Calculated properties

formula	symmetry	system	method	remark	result	experimental value
NbTaCs2O6	P4/mmm, no. 123	-	DFT (PBEsol)	without LO-TO splitting	highest-frequency Γ mode without LO–TO splitting 667 cm^-1	-
Ru2WTa	Pmmm, no. 47	-	LAK	-	density of states N(E) averaged over approximately E_F ± 0.2 eV 1.019 states/eV per atom; average band velocity magnitude at E_F 4.346 10⁵ m/s	-
NiAs-type BiRh	P63/mmc	-	PET-OMat-S (machine-learned potential)	-	volume per atom 21.6 Å3/atom	volume 20.55 Å³/atom (diffraction)
FeScB4	Pbam, no. 55	-	DFT (PBE)	-	volume per atom 8.6 Å3/atom	-
TiGa2InSb4	Pmm2, no. 25	cell parameters taken from InGa2AlSb4	DFT (PBEsol)	doubtful	density of states N(E) averaged over approximately E_F ± 0.2 eV 0.544 states/eV per atom	-
GeWO5	I4mm	-	DFT (PBE)	doubtful	reciprocal of the direction-averaged inverse hole effective mass 1.443 m_0	-
BiNb	I41md, no. 109	-	PET-MAD-S 1.6 (machine-learned potential)	without LO-TO splitting	highest-frequency Γ mode without LO–TO splitting 224 cm^-1	-
Ba2H3NO6	P-62m, no. 189	[0001] axis strained uniaxially by +2%	r2SCAN meta-GGA	-	reciprocal of the direction-averaged inverse hole effective mass 1.459 m_0; energy difference ΔE with respect to the unstrained lattice 0.987 meV atom⁻¹; uniaxial stress (+ tensile, − compressive) 1.533 GPa	-
Cd4S3Se	P-43m, no. 215	[110] axis strained uniaxially by -1%	GLLB-SC	-	calculated energy gap 1.91 eV	-
GeBiSbS4	I-4m2, no. 119	-	r2SCAN meta-GGA	-	volume per atom 23.9 Å3/atom	-
TaScBa2O6	Pmm2, no. 25	-	rSCAN	-	m_e* 0.60 m_0	-
GaBi2ScO6	R3, no. 146	[0001] axis strained uniaxially by -0.5%	GLLB-SC	-	calculated E_g (direct) 5.246 eV	-
Ag3Pt	Pm-3m	-	DFT (PBEsol)	-	density of states N(E) averaged over approximately E_F ± 0.4 eV 0.341 states/eV per atom	-
Ga2InSb2As	Imm2, no. 44	-	DFT (PBEsol)	-	minimum optical phonon frequency ω_min at the Γ point (imaginary modes negative) 51.33 cm^-1	-
Ti2W2Si3Ge	Pmm2, no. 25	(010) plane strained biaxially by -1%	revPBE	-	density of states N(E) averaged over approximately E_F ± 0.2 eV 0.398 states/eV per atom; energy difference ΔE with respect to the unstrained lattice 2.362 meV atom⁻¹; ⟨σ_∥⟩ (tension positive) -2.683 GPa	-
ZnMg3O4	Pm-3m, no. 221	-	r²SCAN+rVV10	-	formation energy per atom -2.67 eV per atom	-
V4CN3	Cmmm, no. 65	cell parameters taken from Nb4CN3	DFT-LDA	-	calculated energy gap 0.00 eV	-
V4BiNaO12	P-1, no. 2	at 5 GPa	SevenNet-0 (machine-learned potential)	-	volume per atom 12.1 Å3/atom	-
V2O5	-	2D sheet, biaxial in-plane strain ε = +1.5%	DFT (PBE)	doubtful: the result may have an error that comes from the set-up or the analysis	distance from vanadium to the furthest atom in its first coordination sphere 1.884 Å	-
Mn2Ta2O7	Fd-3m	+0.8% biaxial strain in the (001) plane	DFT (PBE)	not the ground state	volume per atom 12.7 Å3/atom	-
GeBi2SeTe3	Imm2, no. 44	-	AM05	-	formation energy per atom -0.09 eV per atom	-
Ni3IrSi8	R-3m, no. 166	(0001) plane strained biaxially by -2.4%	DFT (PBE)	-	unit-cell edge length a 3.815 Å; lattice constant c 39.03 Å; ρ_calc 6.005 g/cm3; average distance from each atom to its closest neighbor 2.354 Å; shortest Ir nearest-neighbour distance 2.415 Å; distance from iridium to the furthest atom in its first coordination sphere 2.500 Å	-
ZnMgO2	R-3m, no. 166	(0001) plane strained biaxially by +1.5%	DFT (PBE)	-	volume per atom 10.1 Å3/atom	-
HfVS4	P-6m2	on the lattice of MoVS4	PBE+D3(BJ)	-	density of states N(E) averaged over approximately E_F ± 0.2 eV 0.563 states/eV per atom	-